HSE06 predicts that tetragonal Pt5Ag (P4/mmm, No. 123) has an atomic volume of 15.5 Å^3/atom. r²SCAN predicts that cubic Cu3AsS4 (P-43m, No. 215) (uniaxially strained by -1% along [110]) has an atomic volume of 18.1 Å^3/atom. In experiments on unstrained Cu3AsS4 (Pmn21), the volume is 18.27 Å³/atom (diffraction). HSE06 gives hexagonal AuPt (P-6m2, No. 187) an atomic volume of 20.2 Å^3/atom. LDA gives cubic MgAg4Sn (F-43m, No. 216) an atomic volume of 18.4 Å^3/atom. PBEsol predicts that orthorhombic Sn3Si6C (Imm2, No. 44) (+3% biaxial strain parallel to (001)) has an atomic volume of 22.2 Å^3/atom. BEEF-vdW gives trirutile-type MgBi2O6 (+1% biaxial strain parallel to (001)) an atomic volume of 13.6 Å^3/atom. r²SCAN gives tetragonal MoCu2Al (P4mm, No. 99) an atomic volume of 13.2 Å^3/atom. GFN1-xTB (tight binding) gives BeTe (P42/mnm) (at 4 GPa) an atomic volume of 21.6 Å^3/atom. HSE06 predicts that LiCa3Ru2Ga6 (R3m) has an atomic volume of 18.4 Å^3/atom. rVV10 gives triclinic Po3Se2S4 (P1, No. 1) an atomic volume of 28.0 Å^3/atom. optB88-vdW gives tetragonal Ca4Zn (I4/m, No. 87) an atomic volume of 34.5 Å^3/atom. PBEsol gives Li2AgAuSnS4 (I222) an atomic volume of 20.7 Å^3/atom. HSE06 gives rhombohedral NbAl4 (R-3m, No. 166) an atomic volume of 16.9 Å^3/atom. PET-OMAD-S (machine-learned potential) predicts that tetragonal MgWRh2 (P4/mmm, No. 123) (+1.5% biaxial strain parallel to (100)) has an atomic volume of 14.9 Å^3/atom. WC gives trigonal Pd3MgCu2 (P-3m1, No. 164) an atomic volume of 14.1 Å^3/atom. PBEsol predicts that hexagonal LiPbN (P63mc, No. 186) has an atomic volume of 16.6 Å^3/atom.